Simulation summary

revPBE+D3 run on La3CuGeSe7 in P63 finished: length of lattice vector a = 10.578 Å, length of lattice vector c = 6.084 Å [experiment: a = 10.62 Å (hexagonal)]
SCAN run on rock-salt LaP finished: atomic volume = 28 Å^3/atom [experiment: volume = 27.18 Å³/atom (diffraction)]
r2SCAN+D4 run on hexagonal close-packed Zn finished: G (polycrystalline average) = 47.0 GPa, E (polycrystalline average) = 119 GPa, isotropic Poisson's ratio = 0.268, elastic constant C11 = 207 GPa, elastic constant C12 = 51.8 GPa, elastic constant C13 = 70.8 GPa [experiment: shear modulus = 43 GPa (hcp), Young's modulus = 96.5 GPa (hcp), Poisson's ratio = 0.25 (polycrystal, 295 K), C11 = 161 GPa (hcp, single crystal, 298 K), C12 = 36.4 GPa (single crystal, 300 K), C13 = 53 GPa (single crystal, 300 K)]
vdW-DF-cx run on hP12-WB2 in P63/mmc finished: length of lattice vector a = 3.009 Å, length of lattice vector c = 14.005 Å [experiment: a = 2.981 Å (powder, 300 K, X-ray diffraction)]
PBEsol run on calcite-type GaBO3 in R-3c, #167 finished: formation enthalpy = -2.2 eV/atom
HSEsol run on cubic TlMnCl3 finished: formation enthalpy = -1.4 eV/atom
optB86b-vdW run on xenotime TmPO4 (remark: without LO-TO splitting) finished: highest phonon wavenumber at q = 0 (without LO–TO splitting) = 1037 1/cm [experiment: highest zone-centre phonon = 1065 cm⁻¹ (single crystal, 295 K, polarised Raman scattering)]
MS2 run on Pt2B in P63/mmc finished: formation enthalpy = -0.1 eV/atom
vdW-DF-cx run on brucite Mg(OH)2 finished: length of lattice vector a = 3.164 Å, length of lattice vector c = 4.638 Å [experiment: a = 3.15, c = 4.77 Å (brucite)]
MS2 run on hcp Sc finished: compressional wave velocity v_p = 6.07 km s⁻¹, shear sound velocity = 3.60 km s⁻¹, Debye temp. = 407 K [experiment: longitudinal speed of sound = 5.57 km/s, transverse speed of sound = 3.07 km/s, Debye temperature = 360 K (hcp)]
r2SCAN, Reuss's bound at 300 K run on K in Im-3m finished: B_0 = 3 GPa [experiment: bulk modulus = 3.33 GPa (cubic, 298 K)]
r2SCANh run on scheelite CaWO4 finished: length of lattice vector a = 5.233 Å, length of lattice vector c = 11.321 Å [experiment: a = 5.257, c = 11.372 Å (scheelite)]